Simulation summary

GGA-PBEsol predicts that BaAu2AgZn2 [P-3m1] has a density of electronic states g(E) within roughly 0.2 eV on either side of the Fermi level of 0.289 states/eV per atom, a polycrystalline shear modulus in the Voigt-Reuss-Hill approximation of 27.06 GPa, a Young's modulus (Voigt–Reuss–Hill average) of 71.88 GPa, a single-crystal elastic constant C11 of 125.4 GPa, a single-crystal elastic constant C12 of 71.29 GPa and a single-crystal elastic constant C13 of 42.04 GPa.
r2SCAN+D4 predicts that Sr2Ag2PAs [P-6m2] (at 3 GPa) has an average volume per atom of 22.7 A^3/atom.
GGA-PBEsol gives AlInWO6 [P312] (biaxially strained by +2% in the (10-10) plane) a lowest q = 0 optical phonon frequency ν_opt (minus sign if imaginary) of 110.6 cm^-1, a mean electronic dielectric constant ε_∞ of 5.939 and a static refractive index n(0) averaged over directions of 2.437.
vdW-DF2 gives ZnCN2 [I-42d] (-1.5% axial strain in the [110] direction) a calculated direct band gap of 3.423 eV.
SevenNet-l3i5 (machine-learned potential) predicts that PdTl2Cl6 [Fm-3m] has an average volume per atom of 27.6 A^3/atom.
HSE gives GaIn3As2PSb [Cm] an average volume per atom of 27.8 A^3/atom.
GGA-PBEsol predicts that RuCuAl2 [P63mc] has a ρ(300 K) of 24.3 μΩ·cm.
r²SCAN gives Si2CGe [P3m1] a density of electronic states g(E) within roughly 0.2 eV on either side of the Fermi level of 0.184 states/eV per atom, a Fermi-surface average of v_F of 4.733 10⁵ m/s, a direction-averaged Drude plasma frequency of 2.791 eV, a Drude plasma frequency for light polarized in the basal plane of 3.132 eV, an ω_p ∥ c of 1.939 eV and a ⟨ρλ⟩ (orientational average) of 32.31 10⁻¹⁶ Ω m².
PET-OMAD-S (machine-learned potential) gives Sc5Ga3N8 [Immm] a heat of formation of -1.32 eV per atom.
GGA-PBEsol predicts that AgAl4 [R-3m] has a density of electronic states g(E) within roughly 0.2 eV on either side of the Fermi level of 0.316 states/eV per atom, a direction-averaged Drude plasma frequency of 8.776 eV, a Drude plasma frequency for light polarized in the basal plane of 8.936 eV, an ω_p ∥ c of 8.447 eV, a ⟨ρλ⟩ (orientational average) of 8.032 10⁻¹⁶ Ω m² and a basal-plane resistivity scaling figure of merit (ρ_0λ) of 7.827 10⁻¹⁶ Ω m².
DFT-LDA predicts that Rh2CuGa [Fm-3m] (constrained to the Rh2CuSn lattice) has a calculated band gap of 0.00 eV.
rev-vdW-DF2 gives PtSeSO8 [Cm] (biaxially strained by +0.8% in the (010) plane) an E_strain of 0.345 meV/atom and a mean in-plane stress (negative in compression) of 0.490 GPa.
GGA-PBEsol predicts that RuPdP [P4/nmm] has a basal-plane resistivity scaling figure of merit (ρ_0λ) of 9.518 10⁻¹⁶ Ω m², a c-axis resistivity–mean free path product of 11.53 10⁻¹⁶ Ω m² and a ν_VRH of 0.419.
r²SCAN gives Ru3Pd3Ge2Si [P-6] a density of electronic states g(E) within roughly 0.2 eV on either side of the Fermi level of 0.944 states/eV per atom.
SevenNet-0 (machine-learned potential) gives K2NaAgF6 [Fm-3m] (remark: doubtful: the cell is unstable against strain in DFT) a longitudinal sound velocity v_l (polycrystalline) of 4.141 km s⁻¹, an isotropic aggregate V_S of 2.188 km s⁻¹ and a Debye temperature derived from elastic moduli of 287.2 K.
HSE predicts that B3 MgTe (sheared by +4.5% between the [001] and [110] axes) has a calculated band gap of 3.11 eV. In the lab, unstrained MgTe (zincblende, F-43m) shows a band gap of 3.4 eV (direct, low temperature).
MS2 predicts that Mg3YAu4 [P4/mmm] (remark: doubtful: it includes the strain energy of another functional's geometry) has a heat of formation of -0.65 eV per atom.
r²SCAN predicts that MgHfO3 [R32] has a lowest q = 0 optical phonon frequency ν_opt (minus sign if imaginary) of 160.7 cm^-1, an average lattice thermal conductivity at 300 K of 11.46 W m⁻¹ K⁻¹, a lattice contribution to the thermal conductivity normal to the c axis at 300 K of 10.37 W m⁻¹ K⁻¹, a c-axis lattice thermal conductivity at 300 K of 13.65 W m⁻¹ K⁻¹ and a lattice thermal conductivity (κ_xx + κ_yy + κ_zz)/3 at 300 K with one isotope per element of 11.53 W m⁻¹ K⁻¹.
TM gives Mg2PtPd [P4/mmm] a heat of formation of -0.70 eV per atom.
BLYP gives Al3NPAs [Imm2] (at 7.5 GPa) an average volume per atom of 17.1 A^3/atom.
r²SCAN gives RbBaSrO6Br [R3m] (remark: without LO-TO splitting) an ω_max(Γ) of 629 cm^-1.
HISS predicts that ZnCdSSe [Cm] has a calculated direct band gap of 2.554 eV. In the lab, Cd0.5Zn0.5S0.5Se0.5 (wurtzite, P63mc) shows a band gap of 2.43 eV (film, 300 K, optical transmission).
HSE predicts that Mg2Pd3In [R-3m] has a calculated band gap of 0.00 eV.
r²SCAN predicts that BaFe2Sb2 [I4/mmm] (remark: not the ground state; doubtful: it relaxed to a cell whose proportions differ from the given one's by over 8%) has a heat of formation of -0.31 eV per atom.